Simulation summary

Hf4ZrS9Te (space group P3m1)
functional: r2SCAN+D3(BJ)
lattice constant a: 3.657 Å
lattice constant c: 29.84 Å
density: 5.869 g/cm³
mean distance to the nearest neighbour: 2.562 Å
shortest distance from S to its first shell of neighbours: 2.501 Å
longest distance from S to its first shell of neighbours: 2.564 Å

WSi2 (space group Pnma), +1.6% biaxial strain in the (001) plane
functional: DFT-r2SCAN
lattice constant a: 6.167 Å
lattice constant b: 3.394 Å
lattice constant c: 8.301 Å
density: 9.176 g/cm³
mean distance to the nearest neighbour: 2.517 Å
shortest distance from Si to its first shell of neighbours: 2.431 Å
observed: unstrained WSi2 (tetragonal, I4/mmm): density = 9.87 g/cm³ (theoretical density)

Pt3Ni3GeSi2 (space group #119), at 8 GPa
functional: DFT-r2SCAN
lattice constant a: 3.751 Å
lattice constant c: 17.67 Å
density: 11.89 g/cm³
mean distance to the nearest neighbour: 2.354 Å
shortest distance from Ni to its first shell of neighbours: 2.326 Å
longest distance from Ni to its first shell of neighbours: 2.817 Å

C18H16N2O4 (space group P-1), -3% biaxial strain in the (100) plane
functional: HSE06+D3
lattice constant a: 5.920 Å
lattice constant b: 7.736 Å
lattice constant c: 8.502 Å
density: 1.451 g/cm³
mean distance to the nearest neighbour: 1.121 Å
shortest distance from C to its first shell of neighbours: 1.081 Å
observed: C18H16N2O4 (P-1): a = 5.741, b = 8.219, c = 8.838 Å (single crystal, 293 K, single-crystal X-ray diffraction, on the paper's own axes)

Gd2BiO2 (space group #139), +1% biaxial strain in the (001) plane
functional: DFT-PBEsol
lattice constant a: 3.910 Å
lattice constant c: 13.39 Å
density: 9.011 g/cm³
mean distance to the nearest neighbour: 2.511 Å
shortest distance from O to its first shell of neighbours: 2.250 Å
longest distance from O to its first shell of neighbours: 2.250 Å
observed: unstrained Gd2BiO2 (I4/mmm): a = 3.918 Å (powder)

Pt4NiCu5 (space group #12)
functional: DFT-r2SCAN
lattice constant a: 13.56 Å
lattice constant b: 3.791 Å
lattice constant c: 5.263 Å
density: 14.65 g/cm³
mean distance to the nearest neighbour: 2.589 Å
β of the conventional cell: 104.3 °

Mn2Fe3Pt3 (space group #160)
functional: DFT-PBEsol
remark: doubtful: the run may have ended in a false, metastable or unconverged electronic or spin state
lattice constant a: 2.710 Å
lattice constant c: 50.74 Å
density: 13.31 g/cm³
mean distance to the nearest neighbour: 2.596 Å
shortest distance from Pt to its first shell of neighbours: 2.643 Å
longest distance from Pt to its first shell of neighbours: 2.710 Å

C4H16Cl6N2Pt (space group #71), at 2 GPa
functional: HSE06+D3
lattice constant a: 6.795 Å
lattice constant b: 10.20 Å
lattice constant c: 9.656 Å
density: 2.481 g/cm³
mean distance to the nearest neighbour: 1.369 Å
shortest distance from C to its first shell of neighbours: 1.084 Å

HgZn4S2Te3 (space group R3m), -1% biaxial strain in the (0001) plane
functional: DFT-r2SCAN
lattice constant a: 4.137 Å
lattice constant c: 52.05 Å
density: 5.869 g/cm³
mean distance to the nearest neighbour: 2.480 Å
shortest distance from Hg to its first shell of neighbours: 2.753 Å
longest distance from Hg to its first shell of neighbours: 2.768 Å

Ga3B3As4Sb2 (space group #156)
functional: DFT-r2SCAN
lattice constant a: 3.812 Å
lattice constant c: 18.94 Å
density: 5.466 g/cm³
mean distance to the nearest neighbour: 2.286 Å
shortest distance from Sb to its first shell of neighbours: 2.279 Å
longest distance from Sb to its first shell of neighbours: 2.501 Å

Al7P5As2 (space group #160)
functional: DFT-r2SCAN
lattice constant a: 3.910 Å
lattice constant c: 67.06 Å
density: 2.769 g/cm³
mean distance to the nearest neighbour: 2.382 Å

delafossite SmCuO2
functional: DFT-PBEsol
lattice constant a: 3.638 Å
lattice constant c: 16.81 Å
density: 6.355 g/cm³
mean distance to the nearest neighbour: 1.925 Å
observed: a = 3.66, c = 17.08 Å (diffraction)

LaRu2Si (space group Cmcm), at 4 GPa
functional: DFT-r2SCAN
lattice constant a: 4.310 Å
lattice constant b: 16.12 Å
lattice constant c: 4.262 Å
density: 8.276 g/cm³
mean distance to the nearest neighbour: 2.545 Å
shortest distance from Si to its first shell of neighbours: 2.387 Å

Cd3HgSe4 (space group #6), -1.2% biaxial strain in the (100) plane
functional: DFT-r2SCAN
lattice constant a: 7.181 Å
lattice constant b: 4.303 Å
lattice constant c: 7.441 Å
density: 6.165 g/cm³
mean distance to the nearest neighbour: 2.648 Å
shortest distance from Se to its first shell of neighbours: 2.644 Å

Bi2InS4Cl (space group #12)
functional: DFT-r2SCAN
lattice constant a: 12.53 Å
lattice constant b: 3.917 Å
lattice constant c: 8.825 Å
density: 5.982 g/cm³
mean distance to the nearest neighbour: 2.700 Å
β of the conventional cell: 116.8 °

WCo6Al5 (space group #65), spins ferromagnetic
functional: DFT-PBEsol
lattice constant a: 4.060 Å
lattice constant b: 12.14 Å
lattice constant c: 5.698 Å
density: 7.951 g/cm³
mean distance to the nearest neighbour: 2.467 Å

Ti2CoNiSi2 (space group #160)
functional: DFT-r2SCAN
lattice constant a: 3.854 Å
lattice constant c: 20.29 Å
density: 5.145 g/cm³
mean distance to the nearest neighbour: 2.347 Å

Ni12AlAgCu2 (space group #2), -1.5% biaxial strain in the (010) plane
functional: DFT-r2SCAN
lattice constant a: 4.256 Å
lattice constant b: 6.718 Å
lattice constant c: 6.550 Å
density: 9.114 g/cm³
mean distance to the nearest neighbour: 2.435 Å
shortest distance from Ag to its first shell of neighbours: 2.515 Å

Cu4P3S4 (space group P-1), -1.6% biaxial strain in the (001) plane
functional: DFT-r2SCAN
lattice constant a: 6.235 Å
lattice constant b: 6.747 Å
lattice constant c: 10.32 Å
density: 4.007 g/cm³
mean distance to the nearest neighbour: 2.142 Å
shortest distance from Cu to its first shell of neighbours: 2.185 Å

PdN2F14 (space group #87), +3% biaxial strain in the (001) plane
functional: HSE06+D3
lattice constant a: 7.116 Å
lattice constant c: 8.933 Å
density: 2.939 g/cm³
mean distance to the nearest neighbour: 1.558 Å
shortest distance from Pd to its first shell of neighbours: 1.908 Å
longest distance from Pd to its first shell of neighbours: 1.914 Å

C3H6N8 (space group P-1), at 0.5 GPa
functional: r2SCAN+D3(BJ)
lattice constant a: 6.097 Å
lattice constant c: 7.845 Å
density: 1.848 g/cm³
mean distance to the nearest neighbour: 1.165 Å
shortest distance from N to its first shell of neighbours: 1.013 Å
longest distance from N to its first shell of neighbours: 1.419 Å

Zn4SSe2Te (space group #25), at 1 GPa
functional: DFT-PBEsol
lattice constant a: 3.998 Å
lattice constant b: 8.011 Å
lattice constant c: 5.616 Å
density: 5.346 g/cm³
mean distance to the nearest neighbour: 2.395 Å
shortest distance from Se to its first shell of neighbours: 2.431 Å

C10H10Cl2HgN6O2 (space group P-1)
functional: HSE06+D3
lattice constant a: 3.857 Å
lattice constant b: 6.323 Å
lattice constant c: 14.76 Å
density: 2.451 g/cm³
mean distance to the nearest neighbour: 1.265 Å
observed: a = 3.845, b = 6.417, c = 14.854 Å (single crystal, 298 K, single-crystal X-ray diffraction, on the paper's own axes)

hexagonal lanthana, -2% uniaxial strain along [11-20]
functional: DFT-PBEsol
lattice constant a: 3.923 Å
lattice constant c: 6.071 Å
density: 6.801 g/cm³
mean distance to the nearest neighbour: 2.405 Å
shortest distance from La to its first shell of neighbours: 2.342 Å
longest distance from La to its first shell of neighbours: 2.776 Å
observed: unstrained La2O3 (A-type, P-3m1): a = 3.939, c = 6.128 Å; unstrained La2O3 (P-3m1): density = 6.51 g/cm³ (approximate)